Crystal & Symmetry & System & Functional & Remark & Atomic volume [Å^3/atom] & measured \\
\hline
ordered BaS0.5Te0.5 & R-3m & - & SOGGA & - & 36.0 & - \\
K2V2Br5Cl & Amm2 & - & PET-OMat-S (machine-learned potential) & not the ground state & 30.6 & - \\
TeOF2 & Pca21 & - & PET-OMAD-S+D3(BJ) (machine-learned potential) & - & 15.4 & TeOF2 (P21): volume = 15.07 Å³/atom (diffraction) \\
intermetallic Y3Cd2Ag & P4/mmm & - & HSE06 & - & 25.7 & - \\
LaCuSi & P63/mmc & -1.5% uniaxial strain along [11-20] & PET-OMat-S (machine-learned potential) & - & 21.3 & unstrained LaCuSi (P63/mmc): volume = 21.41 Å³/atom (diffraction) \\
intermetallic V5Ni & Cmmm & under 1.5 GPa & MEAM (force field) & - & 13.1 & - \\
BaZnOSe & Cmcm & - & r²SCAN & - & 20.9 & - \\
intermetallic SrSn & Cmcm & - & r²SCAN & - & 34.9 & volume = 34.25 Å³/atom (diffraction) \\
rhodium nickel germanide Rh2NiGe & P4/mmm & - & PET-OMat-S (machine-learned potential) & - & 13.3 & - \\
ordered Pt2Ge0.5Si0.5 & P4/mmm & - & MACE-MPA-0 (machine-learned potential) & - & 16.3 & - \\
cesium magnesium tin telluride Cs2MgSnTe4 & I-42m & - & LDA & - & 36.6 & - \\
Si7C & Cm & - & HSE06 & - & 17.3 & - \\
intermetallic WNbMo3 & R3m & - & LAK & - & 16.8 & - \\
magnesium cobalt nickel carbide MgCoNi2C & P4/mmm & - & PET-OMat-S (machine-learned potential) & - & 10.9 & - \\
niobium oxide NbO & Pm-3m & -0.5% uniaxial deformation along [111] & N12 & - & 12.2 & unstrained NbO (Pm-3m): volume = 12.44 Å³/atom (diffraction) \\
Hf3GeO8 & Pmmm & - & vdW-DF-cx & - & 11.9 & - \\
magnesium zirconium titanium oxide Mg2Zr3TiO10 & Cm & - & rigid-ion Morse (force field) & - & 13.3 & - \\
L12 CrPd3 & Pm-3m & - & r2SCAN+rVV10 & - & 14.6 & - \\
intermetallic Ru2RhNi & P2/m & - & SevenNet-l3i5 (machine-learned potential) & - & 13.4 & - \\
MgBi2O6 & P42/mnm & +1% uniaxial strain along [001] & PET-OMat-S+D3(BJ) (machine-learned potential) & - & 13.2 & - \\
K2ScSbTe2S2 & P2/m & - & PBEsol & - & 29.0 & - \\
VW & Pm-3m & - & HSE06 & - & 14.3 & - \\
TaNbPt2S6Se2 & Cm & (001) in-plane biaxial strain of -1.5% & rVV10 & - & 20.0 & - \\
intermetallic Sc2HfIn & P4/mmm & - & HSE06 & - & 22.9 & - \\